{"formula": "Pt₂Si (100)", "sg": "#139", "case": "thickness t = 9.8 Å", "xc": "DFT-PBEsol", "surface energy [J/m²]": 1.8}
{"formula": "TiZrSnS6", "case": "sheet", "xc": "DFT-r2SCAN", "electron affinity [eV]": 5.6}
{"formula": "PbCl2", "sg": "Fm-3m", "case": "(110) surface, 4.9 Å film", "xc": "RPBE", "electron affinity [eV]": 3.0}
{"formula": "ordered In₀.₂₅Ga₀.₂₅Sc₀.₅N", "sg": "#156", "case": "neutral Sc vacancy (site 2 of 2), 32 atoms per supercell", "xc": "DFT-PBE", "remark": "doubtful", "calculated widest gap near the Fermi level [eV]": 0.501}
{"formula": "Co₂PtNi₂ (11-20)", "sg": "#160", "case": "thickness t = 7.7 Å", "xc": "DFT-PBEsol", "work function [eV]": 4.8}
{"formula": "GeSi3", "sg": "P3m1", "case": "neutral Si vacancy (site 9 of 9), 36-atom cell, Si-rich", "xc": "PET-OMat-S (machine-learned potential)", "formation energy [eV]": 2.7}
{"formula": "GaAlS₃", "sg": "#12", "xc": "DFT-PBE", "volume [Å³ per atom]": 20}
{"formula": "PtAs₂", "sg": "#205", "xc": "DFT-PBE", "formation energy [eV per atom]": -0.5, "measured": "formation enthalpy -175.7 kJ/mol, or -0.6071 eV/atom (powder, 298 K, torsion effusion decomposition pressures)"}